{"formula": "TaVMoP3", "sg": "P3m1", "case": "on the lattice of TaNbMoP3", "xc": "DFT-PBEsol", "mean distance to the nearest neighbour [Å]": 2.467, "mean distance from the V site to its 6 nearest neighbours [Å]": 2.433}
{"formula": "c-BP", "xc": "MS2", "volume [Å³ per atom]": 11.6, "lab value": "volume = 11.68 Å³/atom (diffraction)"}
{"formula": "PdTe2", "sg": "P-3m1", "xc": "PET-OMAD-S (machine-learned potential)", "remark": "without LO-TO splitting", "highest zone-center phonon [cm⁻¹]": 180}
{"formula": "Al1 As1", "case": "[001] axis strained uniaxially by +1.6%", "xc": "PW91", "calculated band gap [eV]": 1.42, "lab value": "unstrained Al1 As1 (zincblende, F-43m): band gap = 2.23 eV (0 K)"}
{"formula": "Cd1 Pb2 S2 Se1", "sg": "P-3m1, trigonal", "xc": "PET-OMAD-S (machine-learned potential)", "bulk modulus [GPa]": 59}
{"formula": "B1 Ga1 N1 P1", "sg": "P3m1, trigonal", "case": "+3.6% equibiaxial strain in (0001)", "xc": "AM05", "energy relative to the unstrained cell [meV/atom]": 35.83, "mean in-plane stress, positive in tension [GPa]": 12.79}
{"formula": "Y3ZrB8", "sg": "P6/mmm", "xc": "DFT-PBEsol", "transverse speed of sound in a polycrystal [km/s]": 5.703, "elastic Debye temperature [K]": 829.3}
{"formula": "Cu3 I1 O1", "sg": "Pm-3m, cubic", "xc": "DFT-PBEsol", "lowest optical phonon at the zone centre (negative if imaginary) [cm⁻¹]": -109.4}
{"formula": "B1 NaI", "xc": "DFT-PBEsol", "shear modulus (Hill average) [GPa]": 9.21, "Young's modulus (Hill average) [GPa]": 23.47, "elastic constant C11 [GPa]": 36.61, "elastic constant C12 [GPa]": 7.63, "elastic constant C44 [GPa]": 6.75, "Poisson's ratio (Hill average)": 0.274, "lab value": "shear modulus = 8.59 GPa (NaCl structure, polycrystal, 298 K, Voigt-Reuss-Hill average of single-crystal constants, from single-crystal elastic constants), Young's modulus = 22 GPa, C11 = 30.25 GPa (NaCl structure, single crystal, 298 K, adiabatic, ultrasonic), C12 = 9 GPa (cubic, single crystal, 298 K), C44 = 7.4 GPa (NaCl structure, single crystal, 298 K, adiabatic, ultrasonic), Poisson's ratio = 0.28 (single crystal, 300 K, isotropic average of handbook single-crystal elastic constants)"}
{"formula": "L12 TaCo3", "sg": "Pm-3m, cubic", "xc": "PET-OMat-S (machine-learned potential)", "volume [Å³ per atom]": 12.0, "lab value": "volume = 12.36 Å³/atom (diffraction)"}
{"formula": "NiAs-type VP", "xc": "DFT (r2SCAN)", "volume [Å³ per atom]": 13.3, "lab value": "volume = 13.62 Å³/atom (diffraction)"}
{"formula": "Al6 Nb1 Ta1", "sg": "Cmmm, orthorhombic", "xc": "WC", "remark": "doubtful: it includes the strain energy of another functional's geometry", "energy of mixing from TaAl3 and NbAl3 in the I4/mmm structure [meV/atom]": -0.990}
{"formula": "tetragonal perovskite PbTiO3", "case": "+1.6% equibiaxial strain in (001)", "xc": "DFT-PBEsol", "volume [Å³ per atom]": 12.6, "lab value": "unstrained PbTiO3 (P4mm): volume = 12.63 Å³/atom (diffraction)"}
{"formula": "Mo2 Ta1 W1", "sg": "P2/m, monoclinic", "xc": "optB88-vdW", "formation energy [eV per atom]": -0.09}
{"formula": "Cd1 Te1", "case": "4.5 GPa", "xc": "DFT (r2SCAN)", "lattice constant a [Å]": 6.365, "density [g/cm³]": 6.183, "mean distance to the nearest neighbour [Å]": 2.756, "shortest distance from Te to its first shell of neighbours [Å]": 2.756, "longest distance from Te to its first shell of neighbours [Å]": 2.756, "change in volume [%]": -8.579, "lab value": "Cd1 Te1 (F-43m) at ambient pressure: a = 6.477 Å; Cd1 Te1 (cubic, F-43m) at ambient pressure: density = 5.87 g/cm³ (300 K)"}
{"formula": "Heusler YPd2Pb", "xc": "DFT-PBEsol", "volume [Å³ per atom]": 19.5, "lab value": "volume = 19.46 Å³/atom (diffraction)"}
{"formula": "Ga2 In1 N3", "sg": "P3m1, trigonal", "xc": "PET-OMat-S (machine-learned potential)", "volume [Å³ per atom]": 13.2}
{"formula": "N2 Sr2 Zn1", "sg": "I4/mmm, tetragonal", "case": "+0.75% equibiaxial strain in (001)", "xc": "vdW-DF-C09", "remark": "doubtful", "hole mass (harmonic mean over directions) [m_e]": 0.749}
{"formula": "In1 P1", "case": "[001] axis strained uniaxially by -0.75%", "xc": "DFT-PBEsol", "remark": "without LO-TO splitting", "highest zone-center phonon [cm⁻¹]": 297, "lab value": "In1 P1 (F-43m): highest zone-centre phonon = 304 cm⁻¹ (at room temperature, by Raman scattering, on a single crystal)"}
{"formula": "Ba1 Mg1 S2", "sg": "P4/mmm, tetragonal", "xc": "DFT-PBEsol", "remark": "doubtful: the cell and its end members may not have kept one structure", "energy of mixing from MgS and BaS in the Fm-3m structure [meV/atom]": 344.2}
{"formula": "L11 PtCu", "sg": "R-3m", "xc": "DFT (r2SCAN)", "remark": "doubtful", "density of states within about 0.2 eV of the Fermi level [states/eV per atom]": 0.390}
{"formula": "Au", "case": "+3% equibiaxial strain in (110)", "xc": "DFT (r2SCAN)", "calculated band gap [eV]": 0.00, "lab value": "unstrained Au (Fm-3m): band gap = 0 eV (a metal, no gap)"}
{"formula": "Na3As-type Li3P", "case": "-1% equibiaxial strain in (11-20)", "xc": "PET-MAD-S 1.6+D3(BJ) (machine-learned potential)", "volume [Å³ per atom]": 13.9, "lab value": "unstrained Li3P (P63/mmc): volume = 14.63 Å³/atom (167 K, diffraction)"}
{"formula": "Ga1 N3 Sc2", "sg": "I4/mmm, tetragonal", "case": "[001] axis strained uniaxially by -4.5%", "xc": "DFT-PBEsol", "remark": "doubtful: the gap is so narrow that the bands may be inverted", "electron effective mass [electron masses]": 0.26}
{"formula": "In1 N2 Sc1", "sg": "P3m1, trigonal", "xc": "DFT-PBEsol", "remark": "doubtful", "hole mass (harmonic mean over directions) [m_e]": 0.575}
{"formula": "nickeline (NiAs)", "case": "-1% equibiaxial strain in (11-20)", "xc": "DFT-PBE", "density of states within about 0.2 eV of the Fermi level [states/eV per atom]": 0.590, "mean Fermi velocity [10⁵ m/s]": 5.624, "energy relative to the unstrained cell [meV/atom]": 1.743, "mean in-plane stress, positive in tension [GPa]": -1.889}
{"formula": "hcp Re", "sg": "P6_3/mmc, hexagonal", "case": "+2.4% equibiaxial strain in (0001)", "xc": "DFT-PBEsol", "volume [Å³ per atom]": 15.0, "lab value": "unstrained Re (P63/mmc): volume = 14.71 Å³/atom (diffraction)"}
{"formula": "pretulite (ScPO4)", "xc": "PET-OMAD-S (machine-learned potential)", "elastic constant C44 [GPa]": 96.37, "highest zone-centre vibration of the computed cell [cm⁻¹]": 1053, "Poisson's ratio (Hill average)": 0.275, "longitudinal speed of sound in a polycrystal [km/s]": 8.531, "transverse speed of sound in a polycrystal [km/s]": 4.756, "elastic Debye temperature [K]": 720.8}
{"formula": "In2 N3 Sc1", "sg": "P-3m1, trigonal", "xc": "PET-OMat-S (machine-learned potential)", "elastic constant C44 [GPa]": 81.37, "Poisson's ratio (Hill average)": 0.265, "longitudinal speed of sound in a polycrystal [km/s]": 6.543, "transverse speed of sound in a polycrystal [km/s]": 3.702, "elastic Debye temperature [K]": 527.9}
{"formula": "In2 N4 Sc1 Y1", "sg": "R-3m, rhombohedral", "xc": "PET-OMAD-S (machine-learned potential)", "formation energy [eV per atom]": -0.89}
{"formula": "Ta2CuAl", "sg": "P4/mmm", "xc": "PET-OMat-S (machine-learned potential)", "volume [Å³ per atom]": 15.9}
{"formula": "Ca1 I2", "sg": "Pnnm, orthorhombic", "xc": "GW (G₀W₀@PBE)", "calculated smallest direct gap [eV]": 5.521}